Simulation summary

Calculations on Cl6CuPbRb (C2) with HSE06 yield a magnitude of the largest Cu magnetic moment within atomic spheres of 0.66 Bohr magnetons, a magnitude of the largest Cl magnetic moment within atomic spheres of 0.18 Bohr magnetons and a magnitude of the largest Pb magnetic moment within atomic spheres of 0.18 Bohr magnetons.
Calculations on Br2IMnNa (P2_1/m) with HSE06 yield a magnitude of the largest Mn magnetic moment within atomic spheres of 4.53 Bohr magnetons.
With HSE06, we obtain for MnO6Sc2Ti (P2_1/c) a magnitude of the largest Mn magnetic moment within atomic spheres of 4.08 Bohr magnetons.
Calculations on AcCrMoO6 (P312) with HSE06 yield a magnitude of the largest Cr magnetic moment within atomic spheres of 2.44 Bohr magnetons.
With HSE06, we obtain for F9Fr3Hg2Rb (P-3m1) a magnitude of the largest Hg magnetic moment within atomic spheres of 0.16 Bohr magnetons and a magnitude of the largest F magnetic moment within atomic spheres of 0.12 Bohr magnetons.
Calculations on 8H-barium manganite with HSE06 yield a magnitude of the largest Mn magnetic moment within atomic spheres of 2.62 Bohr magnetons. Measurements on BaMnO3 (P63cm) find an ordered moment of 1.31 μB (for Mn, at 1.7 K, by neutron diffraction, on a powder).
With HSE06, we obtain for AgCuCd2F8 (P-1) a magnitude of the largest Cu magnetic moment within atomic spheres of 0.81 Bohr magnetons and a magnitude of the largest Ag magnetic moment within atomic spheres of 0.63 Bohr magnetons.
Calculations on NiO6Pb2Zn (R3) with HSE06 yield a magnitude of the largest Ni magnetic moment within atomic spheres of 1.71 Bohr magnetons.
Calculations on Cs2KMnI6 (P-3m1) with HSE06 yield a magnitude of the largest Mn magnetic moment within atomic spheres of 4.43 Bohr magnetons.
With HSE06, we obtain for Ni5Se2Sn (I4/mmm) a magnitude of the largest Ni magnetic moment within atomic spheres of 0.58 Bohr magnetons.
With HSE06, we obtain for AlCrF6 (Fm-3m) a magnitude of the largest Cr magnetic moment within atomic spheres of 2.42 Bohr magnetons.
With HSE06, we obtain for AgMnRhCl6 (P-31c) a magnitude of the largest Mn magnetic moment within atomic spheres of 4.50 Bohr magnetons.
With HSE06, we obtain for O3PtYb (Cmcm) a magnitude of the largest Yb magnetic moment within atomic spheres of 0.98 Bohr magnetons, a magnitude of the largest Pt magnetic moment within atomic spheres of 0.50 Bohr magnetons and a magnitude of the largest O magnetic moment within atomic spheres of 0.16 Bohr magnetons.
Calculations on Ca2O6TiW (P-1) with HSE06 yield a magnitude of the largest W magnetic moment within atomic spheres of 0.77 Bohr magnetons.
With HSE06, we obtain for Fe2Na2NpO6 (Cm) a magnitude of the largest Fe magnetic moment within atomic spheres of 3.47 Bohr magnetons, a magnitude of the largest Np magnetic moment within atomic spheres of 1.15 Bohr magnetons and a magnitude of the largest O magnetic moment within atomic spheres of 0.14 Bohr magnetons.
With HSE06, we obtain for Rb2AgFeF6 (Fm-3m) a magnitude of the largest Fe magnetic moment within atomic spheres of 4.11 Bohr magnetons.